Calculations on GaHg [P213, No. 198] with DFT-PBE yield an a-axis lattice constant of 5.709 Å, a density of 9.651 g/cm3, a mean nearest-neighbour distance of 2.975 Å and a shortest interatomic distance of 2.975 Å.

Calculations on Cs3KAg2Bi2 [Pm] with DFT-PBEsol yield a ΔE_f of -0.4 eV per atom.

Calculations on InGa3Se4 [Cm, No. 8] with PBE+D3(BJ) yield an a-axis lattice constant of 16.26 Å, a b lattice parameter of 3.834 Å, a c-axis length of 6.652 Å, a density of 5.173 g/cm3, a mean nearest-neighbour distance of 2.492 Å and a cell angle beta (conventional cell) of 97.98 degrees.

Calculations on ilmenite-type zinc tin trioxide(0001) surface [R-3, No. 148] (9.4 Å thick) with PBEsol+D3(BJ) (remark: doubtful: it includes the strain energy of another functional's geometry) yield a surface energy of 1.1 J/m².

Calculations on Na3Pb2(110) surface [C2/m, No. 12] (10.1 Å thick) with DFT-PBE (remark: doubtful) yield a D(E) averaged from about 0.2 eV below to about 0.2 eV above E_F of 0.420 states/eV per atom.

Calculations on a (100) film of NbWO4 (about 10 Å thick ({110} on the underlying tetragonal axes), with S for the outermost O) with DFT-PBEsol yield a mean nearest-neighbour distance of 2.036 Å, a thickness between the outermost atoms of 11.26 Å and a first-neighbor distance from a substitutional site to the film's host atoms of 2.442 Å.

When Ga0.5In0.5As (alloy, F-43m) is measured, the band gap is 0.72 eV (polycrystal, 300 K, direct, n = 5e16 to 2.5e18 cm-3, photoconductivity). With DFT-PBEsol, we obtain for InGaAs2(100) surface [Pmn21, No. 31] (16.5 Å thick) a calculated bandgap energy of 0.7 eV.

Calculations on a neutral germanium antisite on the silicon site (site 12 of 13) in Ge3Si13 [Pm, No. 6] (32-atom supercell, Si-rich conditions) with DFT (r2SCAN) (remark: doubtful: it includes the strain energy of another functional's geometry) yield a defect formation enthalpy ΔH_f of -0.1 eV.

Calculations on SrCaO2(11-20) surface [P-6m2, No. 187] (6.8 Å thick) with HSE06+D3(BJ) yield a calculated bandgap energy of 1.8 eV.

Experiment gives bulk Ru (hexagonal, P63/mmc) a band gap of 0 eV (a metal, no gap). With LDA (VWN), we obtain for hexagonal close-packed ruthenium metal(0001) surface (4.2 Å thick) a calculated bandgap energy of 0.0 eV.

Calculations on Ag2AlGaTe4 [I-4, No. 82] with WC yield a CBM effective mass of 0.06 m_0.

Calculations on the (100) surface of SnSi [Pmma] (8.6 Å film, hydrogen-capped) with DFT-PBE yield a film thickness t between the outermost non-hydrogen atom centers of 6.722 Å and a d_min (non-H atoms only) of 2.370 Å.

Calculations on CdSnSb2(11-20) surface [R3m, No. 160] (7.1 Å thick) with DFT-PBE yield an E_vac − E_F of 4.7 eV.

Calculations on a neutral chromium antisite on the calcium site in calcium chromate(VI) [I41/amd, No. 141] (supercell of 36 atoms) with DFT-PBE yield a total spin magnetic moment of the cell of 4 Bohr magnetons.

With DFT-PBEsol, we obtain for HfRe2(10-10) surface [P63/mmc, No. 194] (9.0 Å thick) a surface energy of 3.1 J/m².

In the lab, Fe (γ, Fm-3m) shows an ordered moment of 0.7 μB (for Fe, neutron diffraction). Calculations on elemental iron [Fm-3m, No. 225] with WC (remark: doubtful) yield a D(E) averaged from about 0.2 eV below to about 0.2 eV above E_F of 1.602 states/eV per atom, an average band velocity magnitude at E_F of 3.786 10⁵ m/s and a largest on-site spin moment of 0.000 Bohr magnetons.

Experiment gives AlN (F-43m) a band gap of 5.34 eV (zincblende). With DFT (r2SCAN), we obtain for zincblende aluminium nitride a calculated bandgap energy of 3.9 eV.

Calculations on Hg2ZnS3 [Imm2, No. 44] with Stillinger-Weber (force field) yield a G_H of 20.77 GPa, a Hill-averaged Young's modulus of 56.72 GPa, a highest Γ-point phonon frequency of the simulation cell of 434.0 cm^-1, a Poisson's ratio (Voigt–Reuss–Hill average) of 0.365, a polycrystalline longitudinal elastic wave velocity v_l of 3.818 km/s and a transverse wave speed c_T in a polycrystalline solid of 1.759 km/s.

With DFT-PBEsol, we obtain for a two-dimensional crystal of SnGeSb4Se8 (remark: doubtful) an E_vac − E_F of 5.5 eV.

With DFT-PBEsol, we obtain for Si3As3N [P63/m, No. 176] a ΔE_f of 0.0 eV per atom.

When bulk HfO2 (monoclinic, P21/c) is measured, the smallest direct gap is 5.61 eV (powder, 300 K, diffuse reflectance). With revPBE, we obtain for baddeleyite-type hafnium dioxide(010) surface (5.2 Å thick) a calculated minimum direct band gap of 1.882 eV.

With PET-OMat-S (machine-learned potential), we obtain for iodine substituting for tellurium (site 8 of 8) in W3MoTe8 [Pm, No. 6] (1 of 16 replaced) (remark: doubtful: it includes the strain energy of another functional's geometry) a ΔE_sub of 0.0 eV.

Calculations on a neutral Hf-on-Zr antisite in Hf2ZrCN2 [P3m1] (24-atom cell, from the pure elements) with DFT-PBE yield a defect formation enthalpy ΔH_f of 0.0 eV.

Calculations on PbSbAsO6 [P312, No. 149] with DFT (LDA) yield a hole eff. mass (directional harmonic avg.) of 0.626 m_0, a G_H of 52.58 GPa, a Hill-averaged Young's modulus of 137.0 GPa, a highest Γ-point phonon frequency of the simulation cell of 675.7 cm^-1, an enthalpy of mixing ΔH_mix from the P-31m end members PbAs2O6 and PbSb2O6 of 14.45 meV atom⁻¹ and a Poisson's ratio (Voigt–Reuss–Hill average) of 0.303.